YCo2AsN (space group Cmcm) was studied in r²SCAN, where its atomic volume equals 13.3 Å3/atom. hafnium iron gallium germanide (Hf3FeGa3Ge2) (space group P-62m, hexagonal) was studied in r²SCAN, where its Fe–Ga nearest-neighbor distance equals 2.49 Å, its Ga–Ge nearest-neighbor distance equals 2.61 Å and its Hf–Fe nearest-neighbor distance equals 2.61 Å. Within r²SCAN, Sc5CS5 (space group C2/m) is found to have a 3d-projected local density of states at the Fermi level per eV per scandium atom of 0.40, a 2p-projected local density of states at the Fermi level per eV per carbon atom of 0.046 and a 3p-projected local density of states at the Fermi level per eV per sulfur atom of 0.030. the Ru-Ga compound Ru2Ga (space group I4/mmm, tetragonal) was studied in r²SCAN, where its absorption cross section per unit volume of a small sphere in water from 400 to 700 nm equals 6.8 μm²/μm³ and its absorption cross section per unit volume of a small sphere in water from 700 to 1350 nm equals 3.7 μm²/μm³. Within r²SCAN, copper scandium tin selenide (CuScSnSe3) (space group P2_1/m, monoclinic) is found to have a mh* (∥ b) of 0.70 mₑ, a hole effective mass mh* at 11° from [100] of 3.2 mₑ and a valence-band hole effective mass at an angle of 11° to the reciprocal axis c* of 3.6 mₑ. Within r²SCAN, the Zr-Rh-Pt compound ZrRh2Pt8 (space group C2/m, monoclinic) is found to have a net magnetic moment μ of 0.21 μB/atom. strontium nickel ruthenium oxide (Sr3NiRu2O9) (space group P-3m1, trigonal) was studied in HSE06, where its calculated lowest direct bandgap equals 2.49 eV. Within r2SCAN+rVV10, monoclinic MoTe2 is found to have a second-order elastic constant C44 of 21.9 GPa, a second-order elastic constant C55 of 1.9 GPa, a second-order elastic constant C66 of 47.9 GPa, a second-order elastic constant C15 of 1.9 GPa, a second-order elastic constant C25 of -2.0 GPa and a second-order elastic constant C35 of -1.1 GPa. Within r²SCAN, Pr2O2BrCl (space group P4mm, tetragonal) is found to have a basal-plane hole effective mass of 1.6 mₑ and a hole effective mass along the c axis of 2.5 mₑ. Ca2Au3Ge2 (space group C2/m) was studied in r²SCAN, where its principal EFG component Vzz at the Ca site equals 0.61 ×10²¹ V/m², its η of the EFG at Ca equals 0.96, its Ca quadrupolar coupling magnitude equals 0.602 MHz, its frequency of the uppermost Ca NQR line equals 0.116 MHz, its principal EFG component Vzz at the Ge site equals -9.15 ×10²¹ V/m² and its η of the EFG at Ge equals 0.54. Within r²SCAN, the Co-Rh-Ga compound CoRh3Ga2 (space group P4/mmm, tetragonal) is found to have a real dielectric function ε1(633 nm) of 7.2 and an ε2 at 633 nm of 22. Within r²SCAN, the Sc-Mg compound Sc2Mg3 (space group P4/mmm, tetragonal) is found to have an atomic volume of 23.1 Å3/atom. Tl2AsCl5 (space group I4mm, tetragonal) was studied in r2SCAN+rVV10, where its 3p-projected electron count per Cl site in the occupied bands equals 5.4 and its Cl 3p-band center vs. VBM (occupied states) equals -2.03 eV. Within r2SCAN+rVV10, bismuth indium telluride (BiIn3Te6) (space group P2_1/m, monoclinic) is found to have a 6s-projected electron count per Bi site in the occupied bands of 1.9, a Bi 6s-band center vs. VBM (occupied states) of -11.24 eV, a 6p-projected electron count per Bi site in the occupied bands of 2.6, a 5s-projected electron count per In site in the occupied bands of 1.2, an In 5s-band center vs. VBM (occupied states) of -6.16 eV and a 5p-projected electron count per In site in the occupied bands of 1.7. FeCaOSe (space group Pnma, orthorhombic) was studied in r²SCAN, where its 3d-projected electron count per Fe site in the occupied bands equals 6.3, its Fe 3d-band center vs. VBM (occupied states) equals -2.93 eV, its 2p-projected electron count per O site in the occupied bands equals 5.3, its O 2p-band center vs. VBM (occupied states) equals -4.92 eV, its 4p-projected electron count per Se site in the occupied bands equals 5.2 and its Se 4p-band center vs. VBM (occupied states) equals -3.14 eV. barium iron rhodium oxide (Ba3Fe2RhO9) (space group P6_3mc, hexagonal) was studied in r2SCAN+U, where its second-order elastic constant C11 equals 222 GPa, its second-order elastic constant C12 equals 81.8 GPa, its second-order elastic constant C13 equals 66.2 GPa, its second-order elastic constant C33 equals 240 GPa and its second-order elastic constant C44 equals 50.6 GPa. BaWO4 (space group Cmcm) was studied in r²SCAN, where its density of states effective mass for electrons equals 0.74 mₑ, its NC (300 K) equals 1.6e+19 per cm³, its gap to the next-higher conduction band equals 0.27 eV, its hole eff. mass equals 3.4 mₑ, its density of states effective mass of holes equals 5.7 mₑ and its Nv at 300 K equals 3.4e+20 per cm³. the Pt-Zn compound Pt8Zn (space group I4/mmm, tetragonal) was studied in r²SCAN, where its ⟨q_Bader⟩(Pt) equals -0.10 e and its ⟨q_Bader⟩(Zn) equals 0.83 e. Within r²SCAN, the Y-Zr-Cu compound YZrCu4 (space group P4/mmm, tetragonal) is found to have a logarithmic derivative of the magnetic moment with respect to volume of 0.24 and a K of 109 GPa. LaPt2Zn9 (space group I41/amd) was studied in r²SCAN, where its imaginary part of the dielectric constant due to interband transitions at 3 eV equals 12 and its imaginary part of the dielectric constant due to interband transitions at 5 eV equals 6.4. potassium gallium arsenide (K3Ga3As4) (space group Pnna, orthorhombic) was studied in r2SCAN+rVV10, where its atomic volume equals 26.1 Å3/atom. As measured, K3Ga3As4 (Pnna) has a volume of 25.83 Å³/atom (diffraction). Within r²SCAN, the Fe-Pd-Pt compound Fe4Pd4Pt (space group I4/mmm, tetragonal) is found to have a CIELAB lightness L* of 84, an a* value of -1, a color parameter b* of 1 and a C*ab of 1. Within r²SCAN, the Sc-Cu-Al compound ScCu6Al (space group Pm-3, cubic) is found to have a Drude plasma energy ħΩ_p of 4.12 eV, an rms Fermi velocity ⟨v_F²⟩^(1/2) of 6.36 ×10⁵ m/s and a product of resistivity and mean free path of 20.3 ×10⁻¹⁶ Ω m². C14H18N6 (space group P-1, triclinic) was studied in r2SCAN+rVV10, where its 2p-projected electron count per C site in the occupied bands equals 2.9, its C 2p-band center vs. VBM (occupied states) equals -4.30 eV, its 1s-projected electron count per H site in the occupied bands equals 0.7, its H 1s-band center vs. VBM (occupied states) equals -4.56 eV, its 2p-projected electron count per N site in the occupied bands equals 3.1 and its N 2p-band center vs. VBM (occupied states) equals -4.76 eV.